Computed values

We ran DFT-r2SCAN on Sr2CoN2 (I4/mmm, no. 139) and found that its formation energy per atom is -0.7 eV atom⁻¹.
When Ta4C3 (R3m, no. 160) is calculated with DFT-r2SCAN, the formation energy per atom is -0.7 eV atom⁻¹.
We ran r²SCAN+rVV10 on HgSn3SbP (Imm2, no. 44) and found that its formation energy per atom is 0.1 eV atom⁻¹.
We ran DFT-r2SCAN on Y2Pt4Ga3 (Cmce, no. 64) and found that its formation energy per atom is -1.1 eV atom⁻¹.
We ran DFT-r2SCAN on wurtzite MgTe (P63mc) and found that its formation energy per atom is -1.1 eV atom⁻¹. In experiments on MgTe (P63mc), the formation enthalpy is -208 kJ/mol (powder, tabulated experimental enthalpy).
We ran HSEsol on Ag8In8NTe15 (C2, no. 5) and found that its formation energy per atom is -0.3 eV atom⁻¹.
We ran r²SCAN+rVV10 on YCr(BO3)2 (R-3, no. 148) and found that its formation energy per atom is -3.0 eV atom⁻¹.
When BeSiSb2 (I-42d, no. 122) (NSP calculation) is calculated with r²SCAN+rVV10, the formation energy per atom is 0.0 eV atom⁻¹.
We ran HSE06+D3 on Sb2Se3 (Pnma) and found that its formation energy per atom is -0.3 eV atom⁻¹. In the lab, it shows a formation enthalpy of -128.7 kJ/mol (298.15 K, weighted average of two determinations, calorimetry).
We ran DFT-r2SCAN on Ag8Cd16Al7HfO32 (I-42m, no. 121) and found that its formation energy per atom is -1.6 eV atom⁻¹.
When Mg2BiN (Cmcm) is calculated with DFT-r2SCAN, the formation energy per atom is -0.5 eV atom⁻¹.
When Pd4AlSi (Pnma, no. 62) is calculated with DFT-r2SCAN, the formation energy per atom is -0.7 eV atom⁻¹.
When PuIn7 (Fm-3m, no. 225) is calculated with DFT-r2SCAN, the formation energy per atom is -0.2 eV atom⁻¹.
We ran DFT-HSE06 on AlSiCN (Pmn2_1, no. 31) and found that its formation energy per atom is -0.8 eV atom⁻¹.
We ran DFT-r2SCAN on B27 iron monoboride and found that its formation energy per atom is -0.2 eV atom⁻¹. As measured, FeB (Pnma) has a formation enthalpy of -71.13 kJ/mol (298 K).
We ran r²SCAN+rVV10 on CuBe2GaTe4 (I-4, no. 82) and found that its formation energy per atom is -0.4 eV atom⁻¹.
When TaNb4B6 (Cmmm, no. 65) is calculated with DFT-r2SCAN, the formation energy per atom is -0.8 eV atom⁻¹.
When Cu2ZnSnTe2S2 (C2, no. 5) is calculated with r²SCAN+rVV10, the formation energy per atom is -0.4 eV atom⁻¹.
When Tm2Pd3In (P-3m1, no. 164) is calculated with DFT-r2SCAN, the formation energy per atom is -0.9 eV atom⁻¹.
We ran r²SCAN+rVV10 on Hg3Cd8TcTe12 (P1) and found that its formation energy per atom is -0.3 eV atom⁻¹.
We ran r²SCANh on Au8Sc7TiS16 (R-3m, no. 166) and found that its formation energy per atom is -1.4 eV atom⁻¹.
When Ta3O6N (Cm) is calculated with DFT-r2SCAN, the formation energy per atom is -2.8 eV atom⁻¹.
We ran DFT-r2SCAN on manganese pyroantimonate (Fd-3m, no. 227) and found that its formation energy per atom is -1.7 eV atom⁻¹.
We ran OFR2 on Fe5Co2 (R-3m, no. 166) and found that its formation energy per atom is -0.1 eV atom⁻¹.